| formula | symmetry | method | computed bandgap [eV] | experimental value |
|---|---|---|---|---|
| As6 Gd1 S36 Sb17 | P1 | r2SCAN+rVV10 | 1.65 | - |
| Ge2 Ni1 Rh1 | Pmn2_1 | DFT-r2SCAN | 0.00 | - |
| Cu3 In3 Mg2 S16 Si4 | P-4 | DFT-HSE06 | 2.82 | - |
| Co2 Cr3 O12 | R-3 | DFT-r2SCAN | 1.34 | - |
| Cu1 Ru1 Sc1 Te1 | F-43m | r2SCAN+rVV10 | 0.00 | - |
| RbGa3F8 | P4/nmm | DFT-HSE06 | 4.70 | - |
| As2 Cd1 Si1 | Pca2_1 | DFT-HSE06 | 1.56 | As2 Cd1 Si1 (chalcopyrite, I-42d): band gap = 1.6 eV (298 K) |
| Mg1 Mn1 O4 | P-1 | DFT-HSE06 | 1.19 | - |
| As4 Hg2 Si1 Sn1 | I-4 | r2SCAN+rVV10 | 0.00 | - |
| Sr2SnO4 | Pbam | DFT-HSE06 | 4.16 | Sr2SnO4 (Cmce): optical gap = 4.6 eV (roughly, at an unstated temperature, by optical absorption) |
| Re2Se3S | P-1 | DFT-HSE06 | 1.86 | - |
| SrSO4 | P21/c | HSEsol | 8.08 | - |
| CaMg3O4 | R-3m | DFT-r2SCAN | 4.23 | - |
| Pb15PtS32 | I4 | DFT-HSE06 | 0.95 | - |
| wolframite InTaO4 | P2/c | evGW0 | 5.96 | - |
| Ba3SiO5 | I4/mcm | DFT-HSE06 | 4.97 | - |